Calculated properties

Q: What does DFT (PBEsol) give for SrCaNCl (R3m)?
A: The compression modulus is 58 GPa.

Q: What does PBEsol on HSE06 bands + SOC give for chalcopyrite AgInS2 (I-42d) (-3% biaxial strain in the (001) plane)?
A: The orientation-averaged electron mobility at room temperature is 530.1 cm2/V·s, the electron mobility μ_n (avg. in strained plane, T = 300 K) is 529.6 cm2/V·s, the out-of-plane component of the electron mobility μ_n under in-plane strain (300 K) is 531.0 cm2/V·s, the 300 K hole mobility μ_p, avg. over crystal directions is 25.05 cm2/V·s, the average hole mobility in the strained plane at room temperature is 24.51 cm2/V·s and the hole mobility μ_⊥ at room temperature (perpendicular to the strain plane) is 26.13 cm2/V·s.
When AgInS2 (I-42d) is measured, the electron mobility is 150 cm²/(V s) (single crystal, 4e+15 carriers per cm³, n-type, annealed under minimum S or Se pressure).

Q: What does MS1 give for HfMoSi4C6 (Pmm2)?
A: The atomic volume is 12 Å^3/atom.

Q: What does r2SCAN meta-GGA give for Sc2S (P63/mmc)?
A: The density of states within about 0.2 eV of the Fermi energy is 1.611 states/eV per atom, the Drude plasma energy ħω_p averaged over directions is 3.227 eV, the Drude ħω_p (ab-plane component) is 2.902 eV, the free-carrier plasma energy in the c direction is 3.795 eV, the mean ρ_0 × λ over crystal directions is 10.68 10⁻¹⁶ Ω m² and the product of resistivity and electron mean free path in the ab plane is 13.29 10⁻¹⁶ Ω m².

Q: What does PBEsol+D3(BJ) give for ZnSiN2 (R3m) (shear strain of +6.75% between the [1-100] and [0001] directions)?
A: The calculated VBM–CBM gap is 0.7 eV.

Q: What does GW (G0W0@PBEsol) give for BaSeI (C2/m)?
A: The calculated VBM–CBM gap is 2.2 eV.

Q: What does DFT-LDA give for CdGa3 (P4/mmm)?
A: The ΔE_f is 0.1 eV/atom.

Task: estimate the DFT (PBEsol) result for antiperovskite La3InO (Pm-3m).
Answer: atomic volume 25 Å^3/atom

Task: estimate the DFT (PBEsol) result for MgCeSn (I4/mmm) ((100) biaxial strain, ε = +2%).
Answer: density of states within about 0.2 eV of the Fermi energy 2.920 states/eV per atom, spin polarization P close to the Fermi level 77.62 %, highest spin magnetic moment among all atomic sites 0.794 Bohr magnetons, strain energy per atom 6.447 meV atom⁻¹ and direction-averaged in-plane stress σ_ip (positive for tension) 1.879 GPa
As measured, unstrained MgCeSn (Pnma) has an ordered moment of 1.45 μB (for Ce, 2 K, neutron powder diffraction).

Task: estimate the r2SCAN meta-GGA result for Cs4Ca2MgZnAs4 (I-42m).
Answer: atomic volume 33 Å^3/atom

Q: What does HSE06 hybrid DFT give for CdAl2Se4 (P-42m) (on the lattice of CuAl2Se4)?
A: The calculated E_g^dir is 3.204 eV.
As measured, unstrained CdAl2Se4 (I-4) has a band gap of 3.08 eV (13 K, optical energy gap).

Task: estimate the r2SCAN meta-GGA result for MgHgSn2P4 (I-4).
Answer: m_h* (harmonic average over directions) 0.239 m_0

Q: What does MACE-MPA-0+D3(BJ) (machine-learned potential) give for MgTa2O6 (P42/mnm) (-0.8% uniaxial strain along [110])?
A: The lowest zone-centre optic mode frequency (negative when imaginary) is 37.71 cm-1.

Task: estimate the HISS result for TiTa2N (P4/nmm).
Answer: atomic volume 14 Å^3/atom

Q: What does DFT (PBEsol) give for BaMgCu (P-6m2)?
A: The mean ρ_0 × λ over crystal directions is 16.59 10⁻¹⁶ Ω m², the product of resistivity and electron mean free path in the ab plane is 14.93 10⁻¹⁶ Ω m², the bulk resistivity × MFP, c direction is 21.32 10⁻¹⁶ Ω m² and the ν_H is 0.420.

Task: estimate the MS0 result for K3Ca2F7 (I4/mmm) (remark: doubtful).
Answer: m_h* (harmonic average over directions) 6.922 m_0

Q: What does SevenNet-l3i5 (machine-learned potential) give for RhPt3 (Pmmm)?
A: The ΔE relative to Pm-3m is -0.13 meV atom⁻¹.

Task: estimate the r2SCAN+SOC result for YPd2Al3 (P6/mmm) (+3% biaxial strain in the (10-10) plane).
Answer: density of states within about 0.2 eV of the Fermi energy 0.390 states/eV per atom, strain energy per atom 23.65 meV atom⁻¹ and direction-averaged in-plane stress σ_ip (positive for tension) 6.876 GPa

Q: What does DFT-LDA give for Hf2Zr3MoN6 (P-62m)?
A: The density of states within about 0.4 eV of the Fermi energy is 0.362 states/eV per atom.

Q: What does DFT (PBEsol) give for BeCd3Se4 (I-42m) (remark: without LO-TO splitting)?
A: The highest phonon wavenumber at q = 0 (without LO–TO splitting) is 459 cm-1.

Task: estimate the rVV10 result for LuAlBr2Cl4 (P1) (remark: doubtful).
Answer: m_h* (harmonic average over directions) 1.608 m_0

Q: What does DFT (PBEsol) give for Ge3C5 (P1)?
A: The ΔE_f is 0.8 eV/atom.

Q: What does HISS give for In2GeS (I-42d)?
A: The atomic volume is 27 Å^3/atom.

Q: What does HISS give for TiNbCoAl5 (P4/mmm)?
A: The calculated VBM–CBM gap is 0.0 eV.

Q: What does DFT (PBEsol) give for BaEu4Na (P4/mmm)?
A: The ΔE_f is 0.1 eV/atom.

Q: What does r2SCAN meta-GGA give for ZnAs (P-1) (in the ZnP lattice)?
A: The avg. NN distance r_NN is 2.341 Å and the mean As-site bond distance (CN = 5) is 2.451 Å.

Q: What does DFT (PBEsol) give for MnFeSi8 (Cmmm)?
A: The lattice parameter a is 5.256 Å, the unit-cell parameter b is 10.21 Å, the unit cell dimension c is 5.262 Å, the volumetric mass density is 3.945 g/cc and the avg. NN distance r_NN is 2.296 Å.

Task: estimate the MACE-MPA-0 (machine-learned potential) result for NbRh2 (Fd-3m).
Answer: lowest zone-centre optic mode frequency (negative when imaginary) -67.97 cm-1

Task: estimate the DFT-LDA result for SrBaPCl (P3m1) (remark: without LO-TO splitting).
Answer: highest phonon wavenumber at q = 0 (without LO–TO splitting) 247 cm-1

Task: estimate the PET-MAD-S 1.6 (machine-learned potential) result for Hf2MoPd (P4/mmm).
Answer: C44 53.70 GPa, ν_H 0.340, polycrystalline longitudinal sound velocity 4.006 km s⁻¹, polycrystalline transverse sound velocity 1.971 km s⁻¹ and elastic Debye temperature θ_D 250.7 K

Task: estimate the RPA@PBEsol result for YCo2Ag (P4/mmm) (remark: doubtful: it includes the strain energy of another functional's geometry).
Answer: ΔE_f 0.2 eV/atom

Q: What does DFT-LDA give for CoCuAl (I4mm) (-1.2% uniaxial strain along [110])?
A: The density of states within about 0.2 eV of the Fermi energy is 0.516 states/eV per atom and the Fermi velocity averaged over the Fermi surface is 3.703 10⁵ m/s.